We ran LDA on Al substituting for Ge (site 3 of 3) in a sheet of germanium monoarsenide (5.56% Al) and found that its E_vac − EF is 5.59 eV.
When the RuCoSi2 (110) surface [P4/mmm, #123] (6.2 Å film) is calculated with PBE, the E_vac − EF is 4.87 eV.
We ran r2SCAN on the (010) surface of Pt2NiCd [C2/m] (5.5 Å film) and found that its E_vac − EF is 4.66 eV.
When the CoCu3 (110) surface [Pmmm, #47] (6.1 Å film) is calculated with BLYP, the E_vac − EF is 4.51 eV.
When a 2D form of 3R-tantalum(IV) sulfide (3 layers) is calculated with r2SCAN, the E_vac − EF is 6.09 eV. In the lab, TaS2 (P63/mmc) shows a work function of 5.6 eV.
When the LaIrP (110) surface [I41md, #109] (8.7 Å film) is calculated with PBEsol, the E_vac − EF is 3.52 eV.
When the CoNiGeSi (010) surface [Pmn21, #31] (10.7 Å film) is calculated with AM05, the E_vac − EF is 4.49 eV.
We ran LDA on a sheet of TaMoS4 [Pm] (1 layer) and found that its E_vac − EF is 6.18 eV.
When the In3AsSb2 (11-20) surface [P-3m1, #164] (8.2 Å film) is calculated with r2SCAN, the E_vac − EF is 4.75 eV.
We ran PBE on the MoSiO4 (100) surface [Cmmm, #65] (12.7 Å film) (remark: doubtful) and found that its E_vac − EF is 6.00 eV.
We ran r2SCAN on a 2D form of vanadium(IV) sulfide [R-3m, #166] (3 layers) and found that its E_vac − EF is 5.61 eV.
When the (001) surface of SrSi2 [P4132] (8.2 Å film) is calculated with r2SCAN, the E_vac − EF is 3.58 eV.
We ran PBE on a 2D form of TiPtSe2Te2 (remark: doubtful) and found that its E_vac − EF is 4.99 eV.
We ran r2SCAN on the V2MnCo (110) surface [P4/mmm, #123] (8.1 Å film) (remark: doubtful) and found that its E_vac − EF is 4.62 eV.
We ran PBEsol on the Ta3Ga2 (100) surface [P4/mbm, #127] (6.9 Å film) and found that its E_vac − EF is 4.39 eV.
We ran vdW-DF2 on a 2D form of carbon [Fmmm, #69] (1 layer) and found that its E_vac − EF is 4.62 eV. Experimentally, C (graphene, P63/mmc) has a work function of 4.6 eV (monolayer).